Within LAK, nickel monosilicide (space group C2/c) is found to have a density of states within about 0.4 eV of the Fermi level of 0.332 states/eV per atom.

Fe7Cr6 (space group R-3m) (+1% (0001) biaxial strain) was studied in DFT (r2SCAN), where its net magnetic moment equals 1.7 μB per atom.

Pt2Mo-type VNi2 (+3% shear, axes [010] and [100]) was studied in r2SCAN+rVV10, where its density of states within about 0.2 eV of the Fermi level equals 0.807 states/eV per atom, its mean Fermi velocity equals 3.664 10⁵ m/s, its energy relative to the unstrained cell equals 4.610 meV/atom and its shear stress equals 4.462 GPa.

Within r2SCAN+D3(BJ), Bi2OS2 (space group P4/nmm) ((001) biaxial strain, ε∥ = -2.25%, ε⊥ = 0) is found to have a calculated smallest direct gap of 1.145 eV. As measured, unstrained Bi2OS2 (tetragonal layered, CeOBiS2 type, P4/nmm) has a band gap of 0.99 eV (powder, diffuse reflectance).

Within optB88-vdW, Pb3HgS4 (space group P4/mmm) (remark: doubtful: it includes the strain energy of another functional's geometry) is found to have a formation energy of -0.5 eV per atom.

Within DFT-PBEsol, lanthanum chromate(V) (space group I41/a) (magnetic ordering: ferromagnetic) is found to have a formation energy of -2.7 eV per atom.

Within r2SCAN+rVV10, Ta8SeS3 (space group I4mm) is found to have a density of states within about 0.4 eV of the Fermi level of 0.491 states/eV per atom.

Li9BiSb2 (space group Immm) (+0.75% (001) biaxial strain) was studied in DFT (LDA), where its hole mass (harmonic mean over directions) equals 0.263 m_e.

Cs2CrClBr5 (space group I4mm) (spins antiparallel between neighbouring (101) planes) was studied in hybrid DFT (HSE06), where its largest spin moment on one atom equals 3.003 μB.

Sc2CrCo9 (space group P4/mmm) was studied in mBEEF (remark: doubtful), where its calculated band gap equals 0.0 eV.

WMo3S4Se2Te2 (space group P3m1) (P3m1 order with 4% unlike pairs) was studied in r2SCAN+D3(BJ), where its energy relative to the P3m1 order with 0% unlike pairs equals -0.033 meV/atom.

LaScO2Se (space group Cmcm) was studied in DFT (r2SCAN), where its volume equals 18 Å³ per atom.

MgCoZn4O6 (space group P3) was studied in DFT-PBEsol, where its net magnetic moment equals 0.3 μB per atom.

CdI2-type stannic selenide (-0.75% (10-10) biaxial strain) was studied in HSE06+D3, where its calculated band gap equals 1.3 eV. When unstrained SnSe2 (CdI2 type, P-3m1) is measured, the band gap is 0.97 eV (single crystal, 300 K, indirect, forbidden transitions, optical absorption edge).

Cu2NiSn (space group P4/mmm) (-4.5% axial strain in the [110] direction) was studied in CHGNet 0.3.0 (machine-learned potential), where its lowest optical phonon at the zone centre (negative if imaginary) equals 50.98 cm⁻¹.

Co2Pt2NiAl (space group C2/m) (120° spin spiral) was studied in DFT-PBEsol, where its calculated band gap equals 0.0 eV.

Within TM, Sr2LiAgIn4Pb2 (space group Amm2) is found to have a density of states within about 0.2 eV of the Fermi level of 0.221 states/eV per atom.

PdInSb4 (space group P4/mmm) (cell parameters taken from PdAgSb4) was studied in DFT (r2SCAN), where its density of states within about 0.2 eV of the Fermi level equals 0.504 states/eV per atom.

BaAgAl3 (space group I4mm) was studied in hybrid DFT (HSE06), where its formation energy equals -0.3 eV per atom.

Nb3Ru4In (space group R-3m) ((0001) biaxial strain, ε∥ = +1.5%, ε⊥ = 0) was studied in DFT (r2SCAN), where its density of states within about 0.2 eV of the Fermi level equals 1.102 states/eV per atom, its energy relative to the unstrained cell equals 11.19 meV/atom and its mean in-plane stress, positive in tension equals 6.954 GPa.

Within PBEsol+SOC, LiIrF6 (space group R-3m) is found to have a largest spin moment on one atom of 0.519 μB and a largest orbital moment on one atom, in size of 0.164 μB.

Within PET-OMat-S (machine-learned potential), NbMo3 (space group Immm) (remark: without LO-TO splitting) is found to have a highest zone-center phonon frequency of 263 cm⁻¹.

Within hybrid DFT (HSE06), CaCu4As2 (space group P42/mnm) (cell parameters taken from CaCu4P2) is found to have a density of states within about 0.4 eV of the Fermi level of 0.115 states/eV per atom.

PtNi3Ge2 (space group P4mm) was studied in DFT-PBEsol, where its formation energy equals -0.4 eV per atom.